Computed values

Compound, Space group, System, Theory, Remark, Result, observed
InSb3Te6, -, sheet, HSE06@PBE, -, calculated smallest direct gap 1.135 eV, -
vacancy-ordered double perovskite Cs2TeCl6, "Fm-3m, #225", under 3 GPa, PBEsol, -, lowest optical phonon at the zone centre (negative if imaginary) 58.57 cm⁻¹; mean electronic relative permittivity 4.032, -
ZnHgSeTe, Pmm2, -, PET-MAD-S 1.6 (machine-learned potential), -, volume 28.8 Å³ per atom, -
cubic PrN, "Fm-3m, #225", -, r2SCAN, -, volume 16.1 Å³ per atom, volume 17.12 Å³/atom (diffraction)
cubic Ni2Si, "Fm-3m, #225", cell parameters taken from Pd2Si, r2SCAN, -, elastic constant C12 32.34 GPa; elastic constant C44 38.93 GPa; largest spin moment on one atom 0.214 μB, -
rhombohedral Li2TaNbO6, "R3, #146", -, PBEsol, doubtful, electron effective mass 1.36 electron masses, -
orthorhombic TiNbSe4, "Cmmm, #65", -, rSCAN, -, calculated band gap 0.00 eV, -
hexagonal Tl3ClBr2, "P-6m2, #187", -, LDA, -, formation energy -1.02 eV per atom, -
orthorhombic BaSrZr2O6, "Amm2, #38", relaxed from the Cm phase, HSE06@PBE, -, calculated smallest direct gap 5.419 eV, -
trigonal Hf2ZrC2N, "P3m1, #156", -, PET-OMat-S (machine-learned potential), -, elastic constant C44 172.5 GPa, -
Ga2Al2N3P, Pm, -, PBEsol, -, bulk modulus 152 GPa, -
face-centered cubic Pd, -, -, GFN1-xTB (tight binding), -, shear modulus (Hill average) 8.46 GPa; Young's modulus (Hill average) 24.92 GPa; elastic constant C11 151.0 GPa; elastic constant C12 148.4 GPa; elastic constant C44 22.53 GPa; Poisson's ratio (Hill average) 0.472, "shear modulus 43 GPa (polycrystal, coarse-grained, fully dense), Young's modulus 112 GPa (in tension), C11 234.1 GPa (fcc, 0 K), C12 173 GPa (single crystal, 298 K), C44 72 GPa (fcc, 300 K), Poisson's ratio 0.394 (fcc)"